{"compound": "C15 ZrFe2", "space_group": "Fd-3m", "measured": "volume 14.83 Å³/atom (diffraction)", "method": "DFT (LDA)", "cell volume per atom [A^3/atom]": 13}
{"compound": "orthorhombic MoI2 (molybdenum iodide)", "space_group": "Cmce", "measured": "volume 34.64 Å³/atom (diffraction)", "method": "HSEsol", "cell volume per atom [A^3/atom]": 36}